First-principles data

crystal	symmetry	method	volume per atom [Å³/atom]	experimental value
Bi2CoO6	P4_2/mnm	r2SCAN+U	12.7	-
CrNbF6	I4/mmm	r2SCAN+U	17.2	volume = 16.22 Å³/atom (293 K, diffraction)